{"compound": "Ni-Ag-Cu compound NiAgCu3", "space_group": "Imm2", "system": "+3% biaxial strain in the (001) plane, other dimensions held", "method": "GGA-PBEsol", "density of states within about 0.2 eV of the Fermi level [states/eV per atom]": 0.479, "energy relative to the unstrained cell [meV/atom]": 22.52, "mean in-plane stress, positive in tension [GPa]": 9.106}
{"compound": "Al4BAs5", "space_group": "R3m", "method": "r²SCAN", "lattice constant a [Å]": 3.901, "lattice constant c [Å]": 48.13, "density [g/cm³]": 3.875, "mean distance to the nearest neighbour [Å]": 2.342}
{"compound": "lanthanum yttrium vanadium oxide (LaYV2O8)", "space_group": "I-4m2", "method": "vdW-DF-cx", "mean electron effective mass [m_e]": 1.12}
{"compound": "BaSrAgBi", "space_group": "F-43m", "system": "at 6 GPa", "method": "r²SCAN", "lowest optical phonon at the zone centre (negative if imaginary) [cm⁻¹]": 68.26}
{"compound": "silver copper germanide (Ag2Cu3Ge)", "space_group": "R-3m", "method": "r²SCAN+SOC", "volume [Å³/atom]": 14.1}
{"compound": "MgZnRb2F6", "space_group": "Fm-3m", "method": "HSE", "remark": "without LO-TO splitting", "highest zone-center phonon frequency [cm-1]": 473}
{"compound": "BeCd2STe2", "space_group": "I-4m2", "method": "GGA-PBEsol", "remark": "doubtful", "static dielectric constant": 10.9}
{"compound": "CdRhPdZn", "space_group": "F-43m", "method": "PET-MAD-S 1.6 (machine-learned potential)", "bulk modulus [GPa]": 143}
{"compound": "SrGaH5", "space_group": "P21", "system": "on the lattice of BaGaH5", "method": "GGA-PBEsol", "lowest optical phonon at the zone centre (negative if imaginary) [cm⁻¹]": 45.25, "mean electronic relative permittivity": 4.168, "long-wavelength refractive index (mean over directions)": 2.041}
{"compound": "yttrium zirconium arsenide (YZrAs2)", "space_group": "R-3m", "method": "GGA-PBEsol", "formation energy [eV/atom]": -1.39}
{"compound": "Sn2CSi5", "space_group": "P-42m", "method": "GGA-PBEsol", "lowest optical phonon at the zone centre (negative if imaginary) [cm⁻¹]": 39.32}
{"compound": "Mo-Pt-Au compound MoPt2Au2", "space_group": "P-3m1", "system": "+2% uniaxial strain along [1-100], other dimensions held", "method": "r²SCAN", "mean distance to the nearest neighbour [Å]": 2.759, "shortest distance from Au to its first shell of neighbours [Å]": 2.811, "longest distance from Au to its first shell of neighbours [Å]": 3.057}
{"compound": "Zn-Co-Al compound ZnCo3Al2", "space_group": "P4/mmm", "system": "on the lattice of MgCo3Al2", "method": "GGA-PBEsol", "resistivity times mean free path, ρλ (along c) [10⁻¹⁶ Ω m²]": 21.05}
{"compound": "Ta-Ru-Al compound TaRuAl", "space_group": "Cmcm", "method": "HSE", "theoretical band gap [eV]": 0.00}
{"compound": "Pd-Pt-Ag compound Pd6Pt2Ag", "space_group": "Immm", "method": "EAM (force field)", "shear modulus (Hill average) [GPa]": 55.79, "Young's modulus (Hill average) [GPa]": 152.8, "highest zone-centre vibration of the computed cell [cm⁻¹]": 190.0, "energy of mixing from Pt8Ag and Pd8Ag in the I4/mmm structure [meV/atom]": 13.76, "Poisson's ratio (Hill average)": 0.370, "longitudinal speed of sound in a polycrystal [km/s]": 4.365}
{"compound": "Y-Pd compound YPd", "space_group": "Cmcm", "method": "OFR2", "volume [Å³/atom]": 21.8}
{"compound": "cobalt aluminum germanide (Co2AlGe2)", "space_group": "P-3m1", "method": "GGA-PBEsol", "volume [Å³/atom]": 13.2}
{"compound": "Pd-Pt-Ag compound Pd2Pt3Ag4", "space_group": "Fmm2", "method": "r²SCAN", "density [g/cm³]": 14.25, "mean distance to the nearest neighbour [Å]": 2.795, "lattice constant a [Å]": 3.972, "lattice constant b [Å]": 11.92, "lattice constant c [Å]": 12.11, "mean distance from Pd to its 12 nearest neighbours [Å]": 2.818}
{"compound": "silver selenide (AgSe)", "space_group": "C2/m", "method": "GGA-PBEsol", "volume [Å³/atom]": 20.6}
{"compound": "Ti-Ni-Cu-Al compound TiNiCuAl", "space_group": "F-43m", "system": "at 8 GPa", "method": "r²SCAN", "lattice constant a [Å]": 5.823, "density [g/cm³]": 6.631, "mean distance to the nearest neighbour [Å]": 2.521, "shortest distance from Ti to its first shell of neighbours [Å]": 2.521, "longest distance from Ti to its first shell of neighbours [Å]": 2.521, "change in volume [%]": -4.306}
{"compound": "Na2YScSe2S2", "space_group": "P2/m", "method": "MACE-MPA-0 (machine-learned potential)", "formation energy [eV/atom]": -1.72}
{"compound": "strontium stannate (SrSnO3)", "space_group": "R-3c", "method": "GGA-PBEsol", "mean electronic relative permittivity": 4.463, "long-wavelength refractive index (mean over directions)": 2.113}
{"compound": "PrSeF", "space_group": "P4/nmm", "method": "SevenNet-l3i5 (machine-learned potential)", "bulk modulus [GPa]": 91}
{"compound": "Lu2BiSbO6", "space_group": "R3", "system": "+1% biaxial strain in the (0001) plane", "method": "r²SCAN", "remark": "doubtful", "static dielectric constant": 9.4}
{"compound": "monoclinic VBiO4", "space_group": "C2/c", "method": "GW (G₀W₀@PBEsol)", "theoretical smallest direct gap [eV]": 3.706}
{"compound": "Sr2Pt2Si3Ge3", "space_group": "C2", "method": "HSE", "volume [Å³/atom]": 19.5}
{"compound": "EuRhGa", "space_group": "P4/nmm", "method": "HSE", "density of states within about 0.2 eV of the Fermi level [states/eV per atom]": 0.226, "spin polarisation near the Fermi level [%]": 35.84, "shear modulus (Hill average) [GPa]": 29.20, "Young's modulus (Hill average) [GPa]": 71.68, "elastic constant C11 [GPa]": 114.1, "elastic constant C12 [GPa]": 38.81}
{"compound": "Zr2TiS2Se4", "space_group": "C2/m", "method": "rVV10", "shear modulus (Hill average) [GPa]": 23.01, "Young's modulus (Hill average) [GPa]": 57.12, "highest zone-centre vibration of the computed cell [cm⁻¹]": 302.5, "Poisson's ratio (Hill average)": 0.241}
{"compound": "rutile iridium dioxide", "observed": "volume = 10.68 Å³/atom (diffraction)", "method": "mBEEF", "volume [Å³/atom]": 10.5}
{"compound": "cadmium tin antimonide (Cd4SnSb)", "space_group": "P4/mmm", "method": "MACE-MPA-0 (machine-learned potential)", "remark": "without LO-TO splitting", "highest zone-center phonon frequency [cm-1]": 108}
{"compound": "Sr3GeO5", "space_group": "P-43m", "system": "on the lattice of Ba3GeO5", "method": "HSE12", "theoretical smallest direct gap [eV]": 3.922}
{"compound": "Rb2Cs2ThO4", "space_group": "C2/m", "method": "r²SCAN+D4", "lowest optical phonon at the zone centre (negative if imaginary) [cm⁻¹]": 50.75, "mean electronic relative permittivity": 3.449, "long-wavelength refractive index (mean over directions)": 1.857}